Calculated properties

Within PET-MAD-S 1.6+D3(BJ) (machine-learned potential), AuScCl4 (C2/m) (at 1.5 GPa) (remark: without LO-TO splitting) is found to have a highest Γ-point phonon frequency of 329 1/cm.
BN (Fmm2) (biaxially strained by -1.2% in the (010) plane) was studied in optB88-vdW (remark: without LO-TO splitting), where its highest Γ-point phonon frequency equals 1443 1/cm. Experiment gives unstrained BN (hexagonal, AA' stacking, P63/mmc) a highest zone-centre phonon of 1366 cm⁻¹ (Raman spectroscopy).